{"formula": "La3Sc2AlO9", "sg": "P-3c1", "xc": "DFT-HSE06", "computed minimum direct band gap [eV]": 6.05}
{"formula": "Fe3BiSrO7", "sg": "P2_1", "xc": "r²SCAN+U", "largest local moment [μB]": 3.70, "spontaneous magnetization [T]": 0.00, "magnetic energy difference ΔE = E_other − E_FM (lowest-energy other order) [meV per magnetic atom]": -168}
{"formula": "Bi2La7Br6", "sg": "Fm-3m", "xc": "HSEsol", "mass density [g/cm^3]": 6.55, "formation energy with respect to competing phases [meV atom⁻¹]": 154}
{"formula": "PdMn3", "sg": "Pm-3n", "case": "(211) facet", "xc": "DFT-r2SCAN", "E_surf [J/m^2]": 1.60}
{"formula": "KNbAs2", "sg": "C2/c", "xc": "DFT-r2SCAN", "cell volume per atom [A^3/atom]": 33.0}
{"formula": "Au2V5Nb", "sg": "P-4m2", "case": "(110) facet", "xc": "DFT-r2SCAN", "workfunction [eV]": 4.26}
{"formula": "Sn5Cr3Y2", "sg": "Imma", "xc": "DFT-r2SCAN", "cell volume per atom [A^3/atom]": 22.6}
{"formula": "Ga2NiCuS4", "sg": "Pc", "case": "double counting: fixed, bands: pbesol, kelvin: 600", "xc": "PBEsol+DMFT at 600 K with a fixed double counting, paramagnetic", "DMFT gap in the paramagnetic phase [eV]": 0.0, "DMFT mass enhancement": 2.90, "Sommerfeld parameter γ per f.u. in dynamical mean-field theory (DMFT) [mJ/(mol K²)]": 15.9, "largest long-lived local moment of the paramagnet along a single axis from dynamical mean-field theory [μB]": 0.53, "maximum root-mean-square z component of the instantaneous local moment in DMFT [μB]": 1.02}
{"formula": "RuN2", "sg": "Pnnm", "lab value": "bulk modulus 330 GPa (equation of state)", "xc": "DFT-r2SCAN", "bulk modulus B [GPa]": 311}
{"formula": "PdFeF6", "sg": "C2/c", "xc": "r²SCAN+U", "remark": "the magnetic order is undecided", "largest local moment [μB]": 4.06, "spontaneous magnetization [T]": 0.00, "magnetic energy difference ΔE = E_other − E_FM (lowest-energy other order) [meV per magnetic atom]": -30.1}
{"formula": "Cr5B2", "sg": "P4/mbm", "xc": "DFT-r2SCAN", "largest local moment [μB]": 2.46, "spontaneous magnetization [T]": 0.28, "magnitude of the spin polarization at the Fermi level [%]": 1}
{"formula": "IrSr3O5", "sg": "C2/c", "xc": "DFT-r2SCAN", "cell volume per atom [A^3/atom]": 14.6}
{"formula": "Ti5Ge4", "sg": "Pnma", "xc": "DFT-r2SCAN", "mass density [g/cm^3]": 6.12, "formation energy with respect to competing phases [meV atom⁻¹]": -22, "energy of cohesion [eV/atom]": 5.06, "DOS at E_F [per eV per atom]": 0.52}
{"formula": "Mn4GaGeW2O12", "sg": "P-1", "xc": "r²SCAN+U", "largest local moment [μB]": 4.18, "spontaneous magnetization [T]": 0.00, "magnetic energy difference ΔE = E_other − E_FM (lowest-energy other order) [meV per magnetic atom]": -46}
{"formula": "Pd2Ni", "sg": "P4/mmm", "xc": "DFT-r2SCAN", "ΔE_f [eV/atom]": 0.00}
{"formula": "Y3AlH4", "sg": "P4/mmm", "xc": "DFT-r2SCAN", "magnetic moment [Bohr magnetons per atom]": 0.00}
{"formula": "Mn5SiO12", "sg": "P-1", "xc": "r²SCAN+U", "computed energy band gap [eV]": 1.08}
{"formula": "Ag2Fe2ZrO5", "sg": "P-1", "xc": "r²SCAN+U", "mass density [g/cm^3]": 6.76, "formation energy with respect to competing phases [meV atom⁻¹]": 96, "DOS at E_F [per eV per atom]": 0.05}
{"formula": "MoMnO4", "sg": "P2_1", "lab value": "MoMnO4 (α, C2/m): density 4.05 g/cm³ (297 K, pycnometry)", "xc": "r²SCAN+U", "mass density [g/cm^3]": 5.47}
{"formula": "Y2SeF4", "sg": "R-3m", "xc": "r²SCAN+rVV10", "ΔE_f [eV/atom]": -3.98}
{"formula": "Mg5O3", "sg": "P4/nmm", "xc": "DFT-r2SCAN", "mass density [g/cm^3]": 2.83, "formation energy with respect to competing phases [meV atom⁻¹]": 30, "energy of cohesion [eV/atom]": 4.33, "DOS at E_F [per eV per atom]": 0.10}
{"formula": "Rh2PtSe5", "sg": "C2/c", "xc": "r²SCAN+rVV10", "mass density [g/cm^3]": 8.68, "formation energy with respect to competing phases [meV atom⁻¹]": 102, "energy of cohesion [eV/atom]": 4.30, "DOS at E_F [per eV per atom]": 0.41}
{"formula": "YCF7", "sg": "P21/c", "xc": "r²SCAN+rVV10", "cell volume per atom [A^3/atom]": 11.3}
{"formula": "BaSiO3", "sg": "P2_12_12_1", "xc": "G0W0@r²SCAN", "minimum direct G0W0 band gap (r2SCAN starting point) [eV]": 7.68, "difference between the direct and fundamental band gaps (G0W0 from r2SCAN) [eV]": 0.10}